First-principles data

At the PBEsol level, SrPt4As6 (C2/c) shows a cell volume per atom of 19.5 Å3/atom.
At the PBEsol level, Cr3P2 (P4/mbm) shows an E_f of -0.32 eV/atom.
At the PBEsol level, Ba6Re2N6O (R-3) (+0.8% biaxial strain in the (0001) plane) shows a cell volume per atom of 21.5 Å3/atom.
At the r2SCAN level, Ag2CaSiS4 (Pmn21) (+3% biaxial strain in the (001) plane) shows a median optical excitation energy of 6.252 eV, a strain energy per atom of 8.881 meV/atom and an avg. in-plane stress (+ = tension) of 2.089 GPa.
At the r2SCAN+rVV10 level, Co3Pt4Cu5 (P3m1) (on the lattice of Co3Ag4Cu5) shows a magnetic moment per atom of 0.51 μ_B/atom.
According to WC, NbCo3Si2 (P4/mmm) (on the lattice of NbCo3Al2) has an average DOS within approximately ±0.2 eV of the Fermi level of 0.610 states/eV per atom, a spin polarization near EF of 14.81 % and a largest single-site spin moment (m_max) of 0.452 μB.
At the MACE-MPA-0 (machine-learned potential) level, LiZrPtGa (F-43m) shows an E_f of -0.83 eV/atom.
According to v2-sregTM, P (P42/mnm) has a calculated Eg of 0.00 eV. Experiment gives P (black phosphorus (orthorhombic), Cmce) a band gap of 0.33 eV (4.4 K, scanning tunneling spectroscopy).
According to revTPSS, PtTe2 (P-3m1) (+2% biaxial strain in the (0001) plane) has a cell volume per atom of 25.0 Å3/atom. Measurements on unstrained PtTe2 (P-3m1) find a volume of 24.43 Å³/atom (diffraction).
According to LDA, CuNi5Zn2 (I4/mmm) (on the lattice of CuNi5Al2) has a magnetic moment per atom of 0.00 μ_B/atom.
At the WC level, Mg4HgS2Te3 (Cm) (on the lattice of Cd4HgS2Te3) shows a hole eff. mass (directional harmonic avg.) of 0.625 m_e.
According to r2SCAN+rVV10, Y2Pd5Si2 (P4/mmm) has an average DOS within approximately ±0.2 eV of the Fermi level of 0.311 states/eV per atom.
According to PBEsol, CrHgO2 (R-3m) has a cell volume per atom of 13.2 Å3/atom.
At the HSE06 level, Al5Sb3Te3 (Pmm2) (+1% biaxial strain in the (001) plane) shows an a-axis lattice constant of 4.334 Å, a b-axis lattice constant of 13.00 Å, a c-axis lattice parameter of 6.107 Å, a crystal density of 4.261 g/cm^3, an average distance from each atom to its closest neighbor of 2.631 Å and a shortest bond length from Te to its first coordination sphere of 2.562 Å.
According to GW (G₀W₀@HSE06), Ti4Co3IrSb4 (P-43m) has a calculated min. direct gap of 1.663 eV and a median optical excitation energy of 4.027 eV.
At the MACE-MPA-0 (machine-learned potential) level, Co3Pd2Fe3 (P3m1) shows a cell volume per atom of 12.7 Å3/atom.
At the PET-OMAD-S (machine-learned potential) level, ordered GaP0.25As0.75 (Amm2) shows an E_f of -0.33 eV/atom.
According to PBEsol, SbFeO3 (R3c) (remark: not the ground state) has an E_f of -1.21 eV/atom.
According to HSE12, CaCdMn8As4 (P2/m) has an average DOS within approximately ±0.4 eV of the Fermi level of 0.226 states/eV per atom, a spin polarization near EF of -18.52 % and a largest single-site spin moment (m_max) of 4.240 μB.
According to r2SCAN, Cd4SnSe5 (I-4) has a calculated min. direct gap of 1.730 eV.
According to LAK, K5HBr4 (R-3m) (remark: doubtful: it includes the strain energy of another functional's geometry) has an E_f of -1.74 eV/atom.
According to PBEsol, CeNF (R-3m) has a calculated min. direct gap of 0.999 eV.
At the r2SCAN level, CoFe3N4 (Pmm2) shows an average DOS within approximately ±0.4 eV of the Fermi level of 0.523 states/eV per atom and an energy difference ΔE with respect to the Pc ordered configuration of -0.516 meV/atom.
According to PBEsol+DMFT, RuRhCo (Pmm2) has a largest paramagnetic-state d-shell local moment at long times of 0.883 μB, an instantaneous d-shell moment (maximum over sites) of 1.716 μB and a quasiparticle mass renormalisation of 1.795.